{"compound": "cubic SrTiO3", "space_group": "Pm-3m", "method": "MACE-MPA-0+D3(BJ) (machine-learned potential)", "bulk modulus [GPa]": 180, "expt.": "bulk modulus = 179 GPa"}
{"compound": "rhombohedral W2NbTa2C5", "space_group": "R-3m, rhombohedral", "method": "PET-MAD-S 1.6 (machine-learned potential)", "bulk modulus [GPa]": 279}
{"compound": "monoclinic GaLaO3", "space_group": "C2/m, monoclinic", "method": "SevenNet-l3i5 (machine-learned potential)", "bulk modulus [GPa]": 114, "expt.": "GaLaO3 (Pnma): bulk modulus = 172 GPa (isothermal equation of state from diffraction to 2.2 GPa)"}
{"compound": "cubic W3SiC4", "space_group": "P-43m, cubic", "method": "PET-OMat-S (machine-learned potential)", "bulk modulus [GPa]": 235}
{"compound": "WMoN2", "space_group": "Pmm2", "method": "DFT (LDA)", "bulk modulus [GPa]": 409}
{"compound": "trigonal Al2GaSb3", "space_group": "P3m1, trigonal", "method": "DFT-PBEsol", "bulk modulus [GPa]": 53}
{"compound": "fcc Ru", "method": "DFT-PBEsol", "bulk modulus [GPa]": 340, "expt.": "Ru (P63/mmc): bulk modulus = 320.8 GPa (298 K, isothermal)"}
{"compound": "tetragonal Hf2LaKO6", "space_group": "P4/mmm, tetragonal", "method": "MACE-MPA-0 (machine-learned potential)", "bulk modulus [GPa]": 172}
{"compound": "tetragonal In3AsSb2", "space_group": "I-4m2, tetragonal", "method": "PBE+D3", "bulk modulus [GPa]": 44}
{"compound": "L12 Co3Nb", "space_group": "Pm-3m, cubic", "method": "DFT-PBEsol", "bulk modulus [GPa]": 263}
{"compound": "orthorhombic Al3CoRu2", "space_group": "Pmmm, orthorhombic", "method": "PET-OMat-S (machine-learned potential)", "bulk modulus [GPa]": 187}
{"compound": "NbAs", "space_group": "I41md", "system": "on the lattice of NbP", "method": "DFT-PBEsol", "bulk modulus [GPa]": 271, "expt.": "NbAs (tetragonal, I41md): bulk modulus = 179.6 GPa (powder, 300 K, high-pressure XRD)"}
{"compound": "KCl", "method": "SevenNet-0+D3(BJ) (machine-learned potential)", "bulk modulus [GPa]": 21, "expt.": "bulk modulus = 18.2 GPa (298 K)"}
{"compound": "rhombohedral Ge3Si3N8", "space_group": "R3, rhombohedral", "method": "PET-OMAD-S (machine-learned potential)", "bulk modulus [GPa]": 223}
{"compound": "SrWO3", "space_group": "Pm-3m", "method": "PET-OMAD-S (machine-learned potential)", "bulk modulus [GPa]": 206}
{"compound": "hexagonal Sn3Pt2", "space_group": "P63/mmc, hexagonal", "method": "DFT-PBEsol", "bulk modulus [GPa]": 120}
{"compound": "cubic ScN", "space_group": "F-43m, cubic", "system": "on the lattice of InN", "method": "PET-OMAD-S (machine-learned potential)", "bulk modulus [GPa]": 100, "expt.": "ScN (Fm-3m): bulk modulus = 221 GPa (powder, synchrotron XRD in a diamond anvil cell to 53.9 GPa)"}
{"compound": "SnSrHf2O6", "space_group": "P4/mmm", "system": "at 3 GPa", "method": "DFT-PBE", "bulk modulus [GPa]": 178}
{"compound": "tetragonal WGeV", "space_group": "I4mm, tetragonal", "method": "SevenNet-l3i5 (machine-learned potential)", "bulk modulus [GPa]": 172}
{"compound": "trigonal Ga5InN5Sb", "space_group": "P3m1, trigonal", "method": "MACE-MPA-0 (machine-learned potential)", "bulk modulus [GPa]": 67}
{"compound": "ScVGa2", "space_group": "Pmmm", "method": "MACE-MPA-0 (machine-learned potential)", "bulk modulus [GPa]": 91}
{"compound": "tetragonal In2AlP2As", "space_group": "I-4m2, tetragonal", "method": "PET-OMAD-S (machine-learned potential)", "bulk modulus [GPa]": 66}
{"compound": "monoclinic Sn4Ag3Au", "space_group": "P2/m, monoclinic", "method": "PET-OMAD-S (machine-learned potential)", "bulk modulus [GPa]": 70}
{"compound": "tetragonal RuTaN", "space_group": "P4/nmm, tetragonal", "method": "PET-OMat-S (machine-learned potential)", "bulk modulus [GPa]": 285}
{"compound": "orthorhombic TiSiTaC3", "space_group": "C222, orthorhombic", "method": "PET-OMAD-S (machine-learned potential)", "bulk modulus [GPa]": 193}
{"compound": "cubic CdCsCl3", "method": "DFT-PBEsol", "bulk modulus [GPa]": 36}
{"compound": "B2 PdCu", "space_group": "Pm-3m", "method": "DFT-PBEsol", "bulk modulus [GPa]": 183}
{"compound": "Zn3Ru2", "space_group": "P4132", "method": "SevenNet-l3i5 (machine-learned potential)", "bulk modulus [GPa]": 126}
{"compound": "tetragonal PbSrO2", "space_group": "P4/mmm, tetragonal", "method": "DFT-PBEsol", "bulk modulus [GPa]": 98}
{"compound": "rhombohedral AlYO3", "space_group": "R32, rhombohedral", "method": "MACE-MPA-0 (machine-learned potential)", "bulk modulus [GPa]": 174, "expt.": "AlYO3 (GdFeO3-type perovskite, Pnma): bulk modulus = 192 GPa (isothermal, from high-pressure compression)"}
{"compound": "rhombohedral MoZrCN", "space_group": "R3m, rhombohedral", "method": "MACE-MPA-0 (machine-learned potential)", "bulk modulus [GPa]": 227}
{"compound": "MgCd2HgS4", "space_group": "P1", "system": "P1 order with 67% unlike pairs", "method": "MACE-MPA-0 (machine-learned potential)", "bulk modulus [GPa]": 50}